{"compound": "hafnium diantimonide", "space_group": "P4/nmm", "method": "HISS+SOC", "calculated bandgap [eV]": 0.00}
{"compound": "LiRu2Si", "space_group": "Fm-3m", "method": "WC", "calculated bandgap [eV]": 0.00}
{"compound": "Sr2SiF8", "space_group": "C2/m", "system": "uniaxial strain ∥ [001]: +1%", "method": "HSE06", "calculated bandgap [eV]": 8.87}
{"compound": "Ru-Pt compound RuPt3", "space_group": "Cmmm", "method": "optB86b-vdW", "calculated bandgap [eV]": 0.00}
{"compound": "Pt2SeS", "space_group": "Fmmm", "method": "SG4", "calculated bandgap [eV]": 0.20}
{"compound": "W4S5Se3", "space_group": "P3m1", "method": "r2SCAN+D3(BJ)", "calculated bandgap [eV]": 0.68}
{"compound": "r-BS", "space_group": "R-3m", "observed": "optical gap = 3.1 eV (rhombohedral (r-BS), powder, absorption onset at 400 nm, p-type, UV-vis absorption)", "method": "rev-vdW-DF2", "calculated bandgap [eV]": 1.95}
{"compound": "Ca6Si2O", "space_group": "Fm-3m", "method": "r2SCANh", "calculated bandgap [eV]": 0.89}
{"compound": "1T-vanadium ditelluride", "space_group": "P-3m1", "system": "(0001)-plane biaxial strain: -1.5%", "method": "MS0", "calculated bandgap [eV]": 0.00}
{"compound": "BaSrBi2O2Te3", "space_group": "Cm", "method": "OFR2", "calculated bandgap [eV]": 1.32}
{"compound": "Ti-Nb-Au compound Ti2NbAu", "space_group": "Fm-3m", "method": "HISS+SOC", "calculated bandgap [eV]": 0.00}
{"compound": "silver arsenate", "space_group": "P-43n", "system": "(001)-plane biaxial strain: +1%", "observed": "unstrained Ag3AsO4 (P-43n): band gap = 1.6 eV (powder)", "method": "MGGAC", "calculated bandgap [eV]": 0.15}
{"compound": "titanium zinc silicide (TiZn2Si)", "space_group": "P4/mmm", "method": "r2SCAN", "calculated bandgap [eV]": 0.00}
{"compound": "Nb-W-Ir compound NbWIr2", "space_group": "Pmmm", "method": "OFR2", "calculated bandgap [eV]": 0.00}
{"compound": "Si2CGe", "space_group": "P-4m2", "system": "at 5 GPa", "method": "r2SCAN", "calculated bandgap [eV]": 0.00}
{"compound": "In4GaAsSb4", "space_group": "R3m", "method": "revTPSS", "calculated bandgap [eV]": 0.00}
{"compound": "LiYPtSn", "space_group": "F-43m", "method": "HSE06", "calculated bandgap [eV]": 0.98}
{"compound": "platinum silicide", "space_group": "C2/m", "observed": "PtSi (phase not stated): band gap = 0 eV (metallic, no gap)", "method": "HSE12s", "calculated bandgap [eV]": 0.00}
{"compound": "CdC2N2Se2", "space_group": "C2/c", "method": "GW (G0W0 from r2SCAN)", "calculated bandgap [eV]": 4.23}
{"compound": "LaIr2B2N", "space_group": "I4/mmm", "system": "uniaxial strain ∥ [001]: -0.8%", "method": "PBEsol", "calculated bandgap [eV]": 0.00}
{"compound": "cesium zinc iodide (CsZnI3)", "space_group": "Cmc2_1", "system": "at 1.5 GPa", "method": "revM06", "calculated bandgap [eV]": 5.65}
{"compound": "gallium arsenide", "system": "uniaxial strain ∥ [001]: +1.5%", "observed": "unstrained GaAs (zincblende, F-43m): band gap = 1.4 eV", "method": "HSE06", "calculated bandgap [eV]": 1.29}
{"compound": "Ru-Ni-Cu-Al compound RuNiCuAl3", "space_group": "Amm2", "method": "HSEsol", "calculated bandgap [eV]": 0.00}
{"compound": "InAl3N4", "space_group": "R3m", "system": "+1.2% biaxial strain in the (0001) plane", "method": "WC", "calculated bandgap [eV]": 1.48}